Simulation summary

* Zr₃Mo₃GaSn intermetallic in R3, under 6 GPa: DFT (PBEsol) volume change -3.464 %
* Rb₃Cl₂I in P6̄m2: GW (G0W0 from PBE) theoretical minimum vertical band gap 5.729 eV
* cesium lithium zinc fluoride (CsLiZnF₄) in P4/mmm, under 2 GPa: r2SCAN meta-GGA volume change -4.685 %
* spinel HgCr₂S₄: DFT (PBEsol) mean atomic volume 18.8 Å³/atom
* Sn3Al in P4/mmm: DFT (PBEsol) (remark: doubtful: the cell's symmetry or starting geometry may have kept it from a lower structure) density of states N(E) averaged over approximately EF ± 0.2 eV 0.531 states/eV per atom, ⟨vF⟩ 10.54 10⁵ m/s
* CdSeO₃ in Pnma: AM05 mean atomic volume 11.8 Å³/atom; vs lab value: volume = 13.43 Å³/atom (298 K, diffraction)
* Na₂CoGeO₄ in Pmn2₁, under biaxial strain of +1% in the (100) plane: DFT (PBEsol) theoretical energy band gap 0.22 eV
* Ti₈CN₇ in Cmmm, under biaxial strain of +1% in the (001) plane: DFT (PBEsol) density of states N(E) averaged over approximately EF ± 0.4 eV 0.397 states/eV per atom
* hafnium oxide (HfO₂) in C2/m, under biaxial strain of +0.8% in the (100) plane: r2SCAN meta-GGA ΔE vs. the undeformed cell 1.550 meV/atom, mean biaxial stress (tension positive) 2.307 GPa
* iridium palladium silicide (IrPdSi₂) in Pmn2₁: WC theoretical energy band gap 0.00 eV
* lanthanum lutetium oxide (LaLuO₃) in C2/m, [010] axis strained uniaxially by +0.75%: DFT (PBE) electron band mass 1.32 m₀
* zinc manganese telluride (ZnMn₂Te₄) in Fd3̄m, under biaxial strain of -0.8% in the (110) plane: DFT (PBE) mass density 6.055 g/cc, mean nearest-neighbor separation 2.686 Å, shortest center-to-vertex distance in the Mn coordination polyhedron 2.760 Å, longest Mn–X distance (X = first-shell neighbor) 2.771 Å, εzz (z normal to the (110) plane) 0.724 %
* lead tin chloride (PbSnCl₄), freestanding sheet, uniaxial Δa/a0 = +1%, with a the shortest lattice vector: HSE06@PBE theoretical minimum vertical band gap 3.823 eV
* ordered In₀.₅Ga₀.₅As₀.₅Sb₀.₅ in P3m1, in the unit cell of InGaPSb: DFT (PBEsol) mean nearest-neighbor separation 2.548 Å, avg. NN distance at the As site (4 neighbors) 2.548 Å
* Cd₂AsBr in P3m1: DFT (PBEsol) (remark: without LO-TO splitting) maximum zone-center phonon frequency (no LO-TO splitting) 208 cm^-1
* KAs₄O₆I in P6/mmm: DFT (PBE) theoretical energy band gap 2.34 eV